First-principles data

Task: estimate the HSE06 result for the neutral Ru$_{\mathrm{Cu}}$ defect (site 3 of 3) in Ti-Ru-Cu compound Ti$_{6}$RuCu$_{5}$ (space group Cm) (36-atom supercell, referenced to the pure elements) (remark: doubtful: it includes the strain energy of another functional's geometry).
Answer: defect formation enthalpy ΔH$_{f}$ -0.29 eV

Experimentally, bulk Cu2SiS3 (Cc) has a band gap of 2.56 eV (powder).
Q: What does HSE06 give for the (110) surface of Cu2SiS3 (space group Cmc21) (5.4 Å film)?
A: The computed lowest direct bandgap is 2.443 eV.